[DFT-r2SCAN] TiZr2Ta5Si4 in Cmm2, -3% uniaxial strain along [010]: DOS near EF (about ±0.4 eV) = 0.545 states/eV per atom, uniaxial stress σ (positive in tension) = -9.784 GPa
[DFT (LDA)] BiO2 in P42/mnm, at 8 GPa: computed electronic band gap = 0.00 eV; vs expt.: BiO2 (monoclinic, C2/c) at ambient pressure: optical gap = 2.0 eV (powder, UV-Vis diffuse reflectance)
[DFT (LDA)] Ga4Al3N4Sb3 in Cm (remark: doubtful: it includes the strain energy of another functional's geometry): formation enthalpy = -0.40 eV atom⁻¹
[MACE-MPA-0 (machine-learned potential)] GaAlO3 in R-3, -1.2% biaxial strain in the (10-10) plane: energy difference ΔE with respect to the unstrained lattice = 3.433 meV per atom, mean biaxial stress (tension positive) = -4.949 GPa
[DFT-PBEsol] Si3CGe2 in Imm2: lattice parameter along the a axis = 3.599 angstrom, unit-cell parameter b = 10.94 angstrom, lattice constant c = 5.166 angstrom, calculated density = 3.944 g/cm³, ⟨dNN⟩ = 2.078 angstrom, minimum first-shell distance around C = 1.904 angstrom
[RPBE] CdZn3S2Te2 in P-4m2: volume = 27.0 A^3/atom
[WC] HgSO4 (mercuric sulfate) in F-43m: volume = 25.5 A^3/atom; vs expt.: HgSO4 (Pmn21): volume = 12.65 Å³/atom (diffraction)
[DFT (LDA)] Cd7Sn in P4/mmm, +3% shear strain between [001] and [100]: computed electronic band gap = 0.00 eV
[PBE+U] Na6CoSi2O8 in P-1: formation enthalpy = -2.34 eV atom⁻¹
[MACE-MPA-0 (machine-learned potential)] Mn2STe in P3m1: softest optical mode frequency at q = 0 (negative if unstable) = 101.1 cm^-1
[rev-vdW-DF2] ZrTaTe4 in P-3m1, +0.75% uniaxial strain along [11-20]: lattice parameter along the a axis = 3.800 angstrom, lattice constant c = 13.45 angstrom, calculated density = 7.691 g/cm³, ⟨dNN⟩ = 2.852 angstrom, minimum first-shell distance around Zr = 2.883 angstrom, longest Zr–neighbour distance in the first coordination sphere = 2.887 angstrom
[DFT-PBE] 2H-YCuO2, at 12 GPa (remark: doubtful): directionally averaged hole effective mass (harmonic mean) = 6.789 m_0
[DFT-PBE] Tm2Co6Ga3 in R-3c: volume = 15.0 A^3/atom
[PW91] CdZn5S3Se3 in Cm, +1.5% biaxial strain in the (100) plane: directionally averaged hole effective mass (harmonic mean) = 0.372 m_0
[DFT-PBE] rhombohedral bismuth ferrite: lattice parameter along the a axis = 5.619 angstrom, lattice constant c = 14.01 angstrom, calculated density = 8.135 g/cm³, ⟨dNN⟩ = 2.026 angstrom; vs expt.: a = 5.563, c = 13.829 Å (rhombohedral, ceramic, X-ray diffraction), density = 8.37 g/cm³
[DFT-PBE] HfTi7Si8 in Pmmm, +1.6% uniaxial strain along [010]: DOS near EF (about ±0.4 eV) = 0.568 states/eV per atom